Formula	Symmetry	Case	Functional	Remark	Result	experiment
Hf3Sb2S3 (10-10) surface	No. 189	18.8 Å thick film	DFT-PBE	-	work function Φ 4.35 eV	-
Ga4In3AlO12	No. 164	-	MACE-MPA-0 (machine-learned potential)	-	Voigt–Reuss–Hill shear modulus 67.72 GPa; modulus of elasticity (Hill average) 178.7 GPa; Γ-point frequency of the computational cell's topmost phonon branch 630.1 cm^-1; ν_H 0.319; longitudinal wave velocity of the polycrystalline aggregate 6.479 km/s; shear sound speed (polycrystalline) 3.339 km/s	-
ZnCuHf2Si4	No. 115	Cd substitutional on Zn, on 1 of 4 sublattice sites	DFT-PBEsol	-	a 3.678 Å; lattice constant c 8.997 Å; doped-site bond distance d_avg, averaged over the 8 nearest neighbours 2.620 Å; change in average atomic volume 1.420 %	-
SnSi3CGe3	No. 156	neutral Ge monovacancy (site 2 of 3), supercell of 32 atoms	DFT-PBE	-	density of states within about 0.4 eV of the Fermi energy 0.176 states/eV per atom	-
PdF2	Pa-3	(001) surface, 10.5 Å film	DFT-r2SCAN	doubtful: the cells may differ in a second way, such as a distortion that only some of them made, so their differences needn't come from the stated change	E_vac − E_VBM 6.76 eV	-
Ir2RuWO8	No. 10	-	DFT-PBEsol	-	theoretical energy gap 0.00 eV	-
epsilon-Ag3Sn	Pmmn	Cd substituting for Ag (site 2 of 2), 1 in 24	PET-OMat-S (machine-learned potential)	-	substitutional energy 0.07 eV	-
MnV3Al2B4	Cm	-	DFT-r2SCAN	-	volumetric mass density 5.162 g cm⁻³; mean nearest-neighbor separation 2.032 Å; a 5.925 Å; lattice parameter b 5.979 Å; lattice constant c 5.733 Å; conventional unit cell angle β 105.0 deg	-
NiCoFe	No. 156	-	LAK	-	magnetization M 1.79 μB per atom	Fe0.333Co0.333Ni0.333 (alloy, Fm-3m): saturation moment per atom = 1.702 μB (5 K, SQUID magnetometry)
Y2MgC2	No. 187	Au substitutional on Mg, on 1 of 7 sublattice sites	MACE-MPA-0 (machine-learned potential)	-	substitutional energy -0.27 eV	-
beta-indium monoselenide	-	ultrathin sheet, 1 layer thick	r2SCAN+D3(BJ)	-	E_f -0.61 eV atom⁻¹	-
wurtzite zinc oxide	-	N substitutional on O, dopant: N, 4.17%	HSE03	-	theoretical widest gap in the density of states around E_F 1.755 eV; theoretical ε(lowest unoccupied) − ε(highest occupied) 0.000 eV; total magnetic moment per cell 1 Bohr magnetons; maximum atom-resolved spin moment 0.411 Bohr magnetons	undoped ZnO (P63mc): band gap = 3.35 eV (300 K)